Simulation summary

crystal	space group	case	theory	result	expt.
Li2CuTaTe4	P-42m	-	r2SCAN meta-GGA	magnetization M 0.00 Bohr magnetons per atom	-
stannite CuZn2GaSe4	I-42m	-	r2SCAN meta-GGA	G 31 GPa; modulus of elasticity in tension 81 GPa	-
SiTeS	P21/c	-	r²SCAN+rVV10	magnetization M 0.00 Bohr magnetons per atom	-
La3Cu3Bi4	I-43d	temperature: 900, bands: hse06, carriers: holes, doping: 19	AMSET without the carriers' screening of phonons (r²SCAN's bands fitted to HSE06's, with spin-orbit coupling)	S (AMSET, p = 10¹⁹ cm⁻³, T = 900 K) 7 uV/K; peak thermoelectric power factor (PF) for holes calculated with AMSET at 900 K 91.9 μW/(cm K²); maximum p-type power factor along the best axis at 900 K from AMSET 91.9 μW/(cm K²); ratio of the maximum p-type power factor along the best axis to the worst-axis power factor at the same carrier concentration (AMSET, 900 K) 1.0; figure of merit zT at 900 K and optimal hole doping, using an assumed value of κ_l 1.66	-
LiInTe2	Pmc21	gap: G0W0, wavelength: 589, thickness: 500	an independent-particle absorption spectrum (r²SCAN+rVV10, shifted to G0W0's gap)	theoretical absorption onset relative to the band gap 0.14 eV; optical constant n at 589 nm 2.71; optical anisotropy Δn (589 nm) 0.030	-
CaIn2O4	Fd-3m	-	HSE06 hybrid DFT	theoretical smallest direct gap 3.57 eV	CaIn2O4 (orthorhombic, Pnma): band gap 3.88 eV (powder, diffuse reflectance)
TaNbPo4Te2	Amm2	spin-orbit: if heavy	Eliashberg theory (on r²SCAN's linear response, with PBEsol's spin-orbit correction)	coherence length ξ of the defect-free superconductor from r2SCAN, with any correction for spin-orbit interaction 289 nm; λ × mean-squared phonon energy 82 meV²	-
Ta2ReRh	Fm-3m	-	DFT-LDA	theoretical energy band gap 0.00 eV	-